DFT results

HfRe2S3Se2Te in Cm, ε_biax = -2.4% in the (001) plane by vdW-DF3-opt1 => computed smallest direct gap 0.907 eV
YLuH2O2S2 in Pm, ε_biax = -1.2% in the (001) plane by hybrid DFT (HSE06) => computed smallest direct gap 4.247 eV, hole mass (harmonic mean over directions) 0.886 m_e, median energy of the optical transitions 8.068 eV
Ca2AuO2I in R-3m by DFT (PBEsol) => computed smallest direct gap 2.657 eV
TeI4 in I41/amd, +1.2% biaxial strain in the (001) plane by rev-vdW-DF2 => computed smallest direct gap 1.439 eV
Cu2B2S3Se in Pc by sX-LDA => computed smallest direct gap 2.493 eV, median energy of the optical transitions 6.560 eV
high-temperature BaSiO3 by rSCAN => computed smallest direct gap 5.435 eV
GaAl4N2As3 in I-4m2 by PBEsol+D3(BJ) => computed smallest direct gap 1.075 eV
CdZn3S4 in P-4m2 by HSE12 => computed smallest direct gap 3.352 eV; vs expt.: Cd0.25Zn0.75S (alloy, P63mc): band gap 3.2 eV (film, optical absorption)
hexagonal La2O3, ε_biax = +1% in the (11-20) plane by PBE0@PBE => computed smallest direct gap 6.547 eV; vs expt.: La2O3 (C-form, Ia-3): optical gap 5.6 eV (film, onset of strong absorption, UV absorption edge)
NaLiPb2Cl6 in R3, constrained to the NaLiSn2Cl6 lattice by DFT (r2SCAN) => computed smallest direct gap 4.452 eV
Mg3Nb2Se8 in C2/m by hybrid DFT (HSE06) => computed smallest direct gap 2.182 eV
MgCd2Te3 in Cc, ε = +1% along [010], all other strain components zero by DFT (r2SCAN) => computed smallest direct gap 1.714 eV
B2PAs in R3m, ε_biax = -2.4% in the (10-10) plane by GLLB-SC => computed smallest direct gap 3.098 eV
TaO2 in I41/a, under +3% shear between [110] and [001] by DFT (PBEsol) => computed smallest direct gap 0.549 eV; vs expt.: TaO2 (P42/mnm): band gap 0.3 eV (film, spectroscopic ellipsometry)
ZnS in P63/mmc by hybrid DFT (HSE06) => computed smallest direct gap 3.034 eV, median energy of the optical transitions 7.354 eV; vs expt.: ZnS (β, F-43m): band gap 3.66 eV
PdS2O5 in C2/c, ε_biax = -1.2% in the (010) plane by r²SCAN+rVV10 => computed smallest direct gap 0.812 eV
TiMnRhGe in F-43m by DFT (r2SCAN) => computed smallest direct gap 0.547 eV
SrSb4O6Br2 in I4/mmm, ε_biax = +1.5% in the (001) plane by HISS+SOC => computed smallest direct gap 1.821 eV
Fr3HBr2 in P-3m1 by PBEsol+SOC => computed smallest direct gap 2.740 eV
Ga3VO7 in R3m by GW (G0W0 from r²SCAN) => computed smallest direct gap 5.758 eV
Mg2HfZrN4 in P2/m, +2% biaxial strain in the (001) plane by hybrid DFT (HSE06) => computed smallest direct gap 2.096 eV, hole mass (harmonic mean over directions) 0.471 m_e, mean in-plane stress, positive in tension 8.796 GPa
AlN in Fm-3m, -1.5% uniaxial strain along [001] by hybrid DFT (HSE06) => computed smallest direct gap 7.406 eV, hole mass (harmonic mean over directions) 0.569 m_e, energy relative to the unstrained cell 2.340 meV/atom, uniaxial stress, positive in tension -6.130 GPa; vs expt.: AlN (F-43m): smallest direct gap 5.93 eV (film, spectroscopic ellipsometry)
Pb4HgS5 in I4/mmm by hybrid DFT (HSE06) => computed smallest direct gap 1.299 eV
Sn3PtS7Te in R3m, uniaxial [0001] strain of +1% by WC => computed smallest direct gap 0.443 eV